DFT results

K2ZrTaO6 (#225), +2.25% biaxial strain parallel to (001), zero out-of-plane strain by TM -> N(E) within ~0.2 eV of E_F 0.549 states/eV per atom
TiNiGe (#187) by r²SCAN -> volume 14 Å3/atom
TiMo3Ge8 (#6) by MS2 (remark: doubtful: it includes the strain energy of another functional's geometry) -> ΔE_f -0.3 eV/atom
TiSnPtSe6 (#149) by rev-vdW-DF2 -> volume 24 Å3/atom
Mg4IrPtAl2 (P-6m2), at 6 GPa by r²SCAN -> N(E) within ~0.2 eV of E_F 0.423 states/eV per atom
Re2VS4Te2 (#156) by HSE06+D3(BJ) -> net magnetization 0.2 μ_B/atom
CsHgN3O6 (#146) by MACE-MPA-0 (machine-learned potential) -> stiffness matrix element C11 13.11 GPa, stiffness matrix element C12 9.10 GPa, stiffness matrix element C13 5.52 GPa, stiffness matrix element C33 20.57 GPa, stiffness matrix element C44 -8.14 GPa
TiPt2S2Se4 (#8), sheared by +4.5% between the [100] and [010] axes by HSE06+D3 -> calculated lowest direct band-gap energy E_dir 1.442 eV, elastic strain energy 5.134 meV/atom, stress in shear 1.679 GPa
Ba2SrAlO (P4/mmm) by MACE-MPA-0 (machine-learned potential) -> ΔE_f -1.1 eV/atom
PdPt5 (#12), at p = 7.5 GPa by r²SCAN -> unit-cell parameter a 12.02 Å, cell length b 2.755 Å, c-axis length 5.523 Å, D_calc 20.17 g/cm^3, mean distance to the closest neighbouring atom 2.746 Å, shortest Pt nearest-neighbour distance 2.742 Å
zinc metasilicate (#161) by vdW-DF (remark: without LO-TO splitting) -> highest-frequency Γ mode without LO–TO splitting 782 cm^-1
Li2BeSnSe4 (I-4), at 1.5 GPa by HSE -> volume 22 Å3/atom
Pd2Ge3 (#194) by rVV10 -> ΔE_f -0.2 eV/atom
Ru8GaGe2 (Immm) by HSE -> volume 14 Å3/atom
Ba3Cu6SiGe2 (C2/m), C2/m order with 67% unlike pairs by HSEsol -> calculated band gap 0.0 eV
TaNbTe (#99) by HSE06+D3(BJ) -> volume 20 Å3/atom
carbon ditelluride (#72), at p = 6 GPa by HISS -> calculated band gap 0.0 eV
Zr3Se2Te4 (#164), biaxially strained by -0.75% in the (0001) plane by r²SCAN+rVV10 -> N(E) within ~0.2 eV of E_F 0.251 states/eV per atom, elastic strain energy 1.098 meV/atom, mean in-plane normal stress in the tension-positive convention -0.713 GPa
GaSc2N3 (#63), biaxially strained by -3% in the (100) plane by GGA-PBEsol -> elastic strain energy 18.01 meV/atom, mean in-plane normal stress in the tension-positive convention -7.532 GPa
In4Co (#72), using the Mg4Co cell parameters by HSE -> calculated band gap 0.0 eV
TaNbVN3 (P3m1), +1.5% biaxial strain in the (0001) plane by r²SCAN-L -> calculated band gap 0.0 eV
CsYS2 (#166) by MACE-MPA-0 (machine-learned potential) -> ΔE_f -1.8 eV/atom
NiAs-type niobium monosulfide, uniaxial strain ε = +1.5% along [1-100] by HSE -> volume 15 Å3/atom [measured: unstrained NbS (P63/mmc): volume = 15.42 Å³/atom (diffraction)]
YInPb2O7 (#74) by r²SCAN+rVV10 -> hole effective mass (harmonic mean over directions) 0.967 mₑ
15R-SiC (R3m) by mBJ -> hole effective mass (harmonic mean over directions) 0.617 mₑ [measured: SiC (6H, P63mc): hole mass = 1 m_e]
Ba5Mg (#65) by PET-OMat-S (machine-learned potential) -> Debye temperature from elastic wave velocities 112.4 K
HgCdTe2 (#160), using the PbCdTe2 cell parameters by r²SCAN -> hole effective mass (harmonic mean over directions) 0.208 mₑ
NaScSSe (#160), using the NaYSSe cell parameters by HSE -> calculated lowest direct band-gap energy E_dir 3.300 eV
LaRhP (#194) by GGA-PBEsol -> lowest zone-centre optic mode frequency (negative when imaginary) 34.93 cm^-1
PbCdSTe (#160), biaxially strained by -3% in the (0001) plane by r²SCAN -> volume 26 Å3/atom
BaMg2Si2O7 (#15) by GGA-PBEsol -> effective mass of electrons 0.42 mₑ
K4Te3Se (#6) by Hartree-Fock -> median of the energy distribution of optical transitions 11.73 eV